[r²SCAN] YCu8Ag3 in R3m, #160: volume = 14.2 Å³ per atom
[r²SCAN+rVV10] C8H8CoN4O2S2 in P2_1/c, #14: volume = 10.9 Å³ per atom
[r²SCAN] Mg2Pt5GaB2 in P4/mbm, #127: volume = 13.7 Å³ per atom
[r²SCAN] NbAu2 in I4/mmm, #139: volume = 17.5 Å³ per atom [measured: NbAu2 (P6/mmm): volume 16.69 Å³/atom (diffraction)]